Within DFT (PBE), Mn3Fe4Ni (C2/m) (remark: doubtful) is found to have a magnetic moment per atom of 1.7 μB/atom.
Within DFT (PBE), TaWMoNi (F-43m, No. 216) is found to have a formation energy from the elements of 0.1 eV per atom.
Within WC, Ti3ReS8 (P-6m2, No. 187) (same cell size and shape as Mo3ReS8) is found to have a magnetic moment per atom of 0.0 μB/atom.
Within DFT (PBEsol), InGaN2 (Cm, No. 8) is found to have an atomic volume of 13 Å³ per atom.
Within PET-MAD-S 1.6 (machine-learned potential), NaAsNCl (R3m, No. 160) is found to have an atomic volume of 16 Å³ per atom.
Within DFT (PBEsol), GaB3N2As2 (R3m, No. 160) is found to have an atomic volume of 11 Å³ per atom.
VCoSi (F-43m, No. 216) (biaxially strained by +1% in the (001) plane) was studied in DFT (PBEsol) (remark: without LO-TO splitting), where its highest phonon wavenumber at q = 0 (without LO–TO splitting) equals 373 cm-1.
Sr2HfTiO6 (Amm2, No. 38) (shear strain of +3% between the [001] and [100] directions) was studied in SevenNet-0 (machine-learned potential), where its E_strain equals 2.774 meV per atom and its stress in shear equals 2.216 GPa.
NaV2O5 (Pmmn) (started as Pmmn) was studied in DFT (PBEsol), where its formation energy from the elements equals -2.4 eV per atom.
Within r2SCAN meta-GGA, Sc2GeSiO7 (Cm, No. 8) is found to have a calculated VBM–CBM gap of 5.1 eV.
MgHgS2 (R3m, No. 160) (biaxially strained by -3% in the (0001) plane) was studied in vdW-DF-cx, where its atomic volume equals 24 Å³ per atom.
Within DFT-LDA, tetragonal molybdenum disilicide is found to have a softest optical mode frequency at q = 0 (negative if unstable) of 279.8 cm-1.
hexagonal ditantalum nitride (P-31m, No. 162) was studied in DFT (PBE), where its atomic volume equals 13 Å³ per atom.
W3GeSi5 (Cm, No. 8) was studied in revTPSS (remark: doubtful: it includes the strain energy of another functional's geometry), where its formation energy from the elements equals -0.4 eV per atom.
As measured, unstrained InN (P63mc) has a band gap of 0.69 eV. wurtzite InN (P63mc) (-1% uniaxial strain along [0001]) was studied in DFT-LDA (remark: doubtful: the gap is so narrow that the bands may be crossed or inverted), where its calculated VBM–CBM gap equals 0.0 eV.
Li2VNbS6 (R3, No. 146) was studied in DFT (PBE), where its calculated smallest valence-to-conduction band gap at the same k-point equals 0.738 eV.
KLaHfZrO6 (F-43m, No. 216) was studied in MACE-MPA-0 (machine-learned potential), where its formation energy from the elements equals -3.3 eV per atom.
Within GLLB-SC, GaBNP (P-6m2, No. 187) (under 1 GPa) is found to have a calculated smallest valence-to-conduction band gap at the same k-point of 1.499 eV.
Within GFN1-xTB (tight binding), CoNiSi4 (C2/m) (+1% biaxial strain in the (001) plane) is found to have an E_strain of 0.967 meV per atom and an average of the two in-plane principal stresses (tension taken as positive) of 1.062 GPa.
Within DFT (PBEsol), SrFe2OS2 (Pmmn, No. 59) is found to have an atomic volume of 18 Å³ per atom.
2H-WSSe (P63mc) (at 1 GPa) was studied in vdW-DF-C09, where its atomic volume equals 18 Å³ per atom.
When unstrained WSe2 (P63/mmc) is measured, the highest zone-centre phonon is 310 cm⁻¹ (resonant Raman scattering). Within GFN1-xTB (tight binding), 2H-tungsten diselenide (+3.6% (0001) biaxial strain, out-of-plane dimension fixed) (remark: without LO-TO splitting) is found to have a highest phonon wavenumber at q = 0 (without LO–TO splitting) of 295 cm-1.
Cu12Sn3Sb (Pmm2, No. 25) (biaxially strained by -0.75% in the (001) plane) was studied in PET-OMat-S (machine-learned potential), where its E_strain equals 0.568 meV per atom and its average of the two in-plane principal stresses (tension taken as positive) equals -0.831 GPa.
Within DFT (PBE), Hf3GeO8 (P2/m, No. 10) is found to have a formation energy from the elements of -2.9 eV per atom.
When Pm (P63/mmc) is measured, the bulk modulus is 38 GPa (298 K). Within r2SCAN meta-GGA, Pm (Fm-3m) is found to have a bulk modulus B of 35 GPa.
Within PBEsol+D3(BJ), kyawthuite (bismuth antimonate) (shear strain of +3.6% between the [010] and [001] directions) is found to have an E_strain of 4.987 meV per atom and a stress in shear of 3.466 GPa.
Within DFT (PBE), YScAlN3 (P3m1, No. 156) is found to have a lattice parameter a of 3.209 Å, a c of 7.772 Å, a density of 4.859 g/cm3 and an average nearest-neighbor distance of 2.230 Å.
TiMoN2 (P63/mmc) was studied in PET-OMAD-S (machine-learned potential), where its softest optical mode frequency at q = 0 (negative if unstable) equals 130.8 cm-1.
Cd3Ga2SnO8 (Cm, No. 8) (biaxially strained by -2% in the (100) plane) was studied in DFT (PBE), where its atomic volume equals 13 Å³ per atom.
Hg5Se4Te (I-4m2, No. 119) was studied in Stillinger-Weber (force field), where its G_Hill equals 17.22 GPa, its Young's modulus (Voigt–Reuss–Hill average) equals 46.23 GPa, its elastic stiffness constant C11 equals 72.13 GPa, its elastic stiffness constant C12 equals 32.71 GPa, its elastic stiffness constant C13 equals 40.80 GPa and its elastic stiffness constant C33 equals 67.13 GPa.
AlGaZnO4 (R3m, No. 160) (-1.5% [11-20] uniaxial strain) was studied in DFT (PBE), where its atomic volume equals 11 Å³ per atom.
TiSiO4 (Cmmm) was studied in mBJ, where its directionally averaged hole effective mass (harmonic mean) equals 2.002 m_e.